DFT results

Compound & Symmetry & System & Functional & Remark & Result & lab value \\
\hline
VNi$_{6}$Al & Fm$\bar{3}$m, No. 225 & - & r²SCAN & - & V/N 10.9 Å³ per atom & - \\
BaLaAl$_{4}$ & P$\bar{3}$m1, No. 164 & - & r²SCAN & - & heat of formation -0.35 eV/atom & - \\
BiTiO$_{3}$Cl (0 0 1) & C2/m, No. 12 & - & HSE06, with the vacuum from r2SCAN+rVV10 & - & IP (HSE06) 7.57 eV; hybrid-functional (HSE06) electron affinity at the most stable facet 3.79 eV & - \\
KLiCdO$_{2}$ & C2/m, No. 12 & - & r²SCAN & - & r2SCAN high-frequency relative permittivity 3.54 & - \\
LiZrGa$_{2}$ (1 1 1) & P4/mmm, No. 123 & - & r2SCAN+rVV10 & - & surface energy 1.70 J/m² & - \\
NaCl-type ThP & - & - & r²SCAN & - & ρ$_{calc}$ 8.64 g/cm3; cohesive energy 6.40 eV/atom; density of states at the Fermi level 0.603 per eV per atom & density 8.81 g/cm³ (cubic), cohesive energy 1270 kJ/mol (heats of formation) \\
hexagonal 4H-SiC with Al at a doping level of 10^20.5 cm⁻³ (growth conditions: 2200 °C, anion share 1) & - & - & our DFT code (r2SCAN) & in holes, at the solubility limit & base-10 logarithm of the doping limit per cm³ 20.65 & - \\
kyawthuite (BiSbO4) & C2/c & - & HSE06 & - & calculated band gap 4.33 eV & - \\
Pd$_{6}$Tl$_{2}$B & P4/mmm, No. 123 & NSP calculation & r²SCAN & - & heat of formation -0.26 eV/atom & - \\
ZnO doped to 10^15 cm⁻³ with silver, grown at 800 °C in 10^−1 bar of hydrogen with the anion chemical potential a fraction 1 of the way from the anion-poor to the anion-rich limit, and subsequently annealed at 750 °C & - & - & VASP (PBEsol with hybrid band edges) & hydrogen from H2 or its compound with the anion, whichever gives it the lower chemical potential & 300 K Fermi level 1.70 eV; acceptor ionization energy 1.80 eV; log₁₀ of the concentration of compensating charges in cm⁻³ 12.82; decimal logarithm of the solubility in atoms per cubic centimetre 16.75; supersaturation of the dopant -0.378 eV & - \\
Ra$_{3}$ScPo$_{2}$S$_{3}$ & Fmm2, No. 42 & - & r2SCAN+rVV10 & - & V/N 35.9 Å³ per atom & - \\
calcium in a 700 nm thick film of Ga$_{17}$In$_{19}$N$_{36}$ with a doping level of 1×10^18 cm^-3 & - & - & drift-diffusion with HSE06 capture coefficients and PBE+U band edges corrected to HSE06 & - & V$_{oc}$ 1.13 V & - \\
K$_{3}$Cu$_{3}$As$_{2}$ (0001) & R$\bar{3}$m, No. 166 & - & DD-RSH-CAM, with the vacuum from r2SCAN+rVV10 & - & DD-RSH-CAM ionization potential 3.05 eV; DD-RSH-CAM electron affinity 0.59 eV & - \\
Pr$_{5}$Pt$_{3}$ & P6$_{3}$/mcm, No. 193 & - & r²SCAN & - & ρ$_{calc}$ 9.92 g/cm3; energy above the convex hull of competing phases 36 meV per atom; density of states at the Fermi level 0.80 per eV per atom & - \\
Si, doped with 10^19.5 cm⁻³ Ga, grown at 950 °C & - & - & VASP (PBEsol with hybrid band edges) & - & log₁₀ of the free-hole density n$_{h}$ in cm⁻³ 19.50; log₁₀ of the concentration of compensating charges in cm⁻³ 14.62; supersaturation of the dopant -0.0415 eV & - \\
LiMgPdSn & F$\bar{4}$3m, No. 216 & - & r2SCAN+rVV10 & - & ρ$_{calc}$ 6.38 g/cm3; energy above the convex hull of competing phases -57 meV per atom; cohesive energy 3.44 eV/atom; density of states at the Fermi level 0.26 per eV per atom & - \\
TiRh$_{2}$Cu (1 0 1) & P4/mmm, No. 123 & - & r²SCAN & - & surface energy 2.31 J/m² & - \\
K$_{2}$Ba$_{2}$Ta$_{3}$O$_{10}$ & I4/mmm, No. 139 & - & r²SCAN & - & net magnetic moment μ 0.00 Bohr magnetons per atom & - \\
PbF2 & Fm-3m & - & r2SCAN+rVV10 & - & ρ$_{calc}$ 7.96 g/cm3; energy above the convex hull of competing phases 13 meV per atom; cohesive energy 4.20 eV/atom & density 7.76 g/cm³ (fluorite, single crystal, 298 K, X-ray density); PbF2 (PbCl2 type, Pnma): cohesive energy 244.2 kcal/mol \\
PbGeO$_{3}$ & P2$_{1}$/c, No. 14 & - & HSE06 & - & calculated band gap 3.66 eV & PbGeO3 (phase not stated): optical gap 3.94 eV (powder, nanostructure, flower-like microstructures of nanorods 100-300 nm wide, optical absorption edge) \\
H$_{3}$C–Si(μ-CH$_{2}$)Si–NH$_{2}$ dimer structure strained by −1% & - & - & PBE & - & steric and strain contribution to the energy 1.01 eV per dimer & - \\
Ho$_{2}$Mo$_{2}$C$_{3}$ & C2/m, No. 12 & - & r²SCAN & - & V/N 14.6 Å³ per atom & volume 14.50 Å³/atom (diffraction) \\
NaCaLaCl$_{6}$ & P3, No. 143 & - & r²SCAN & - & V/N 23.7 Å³ per atom & - \\
Si: silicon with 1 O and 2 H added, and 1 Si removed, structure 8c3765 & - & - & r²SCAN & - & energy relative to the starting structure -0.67 eV & - \\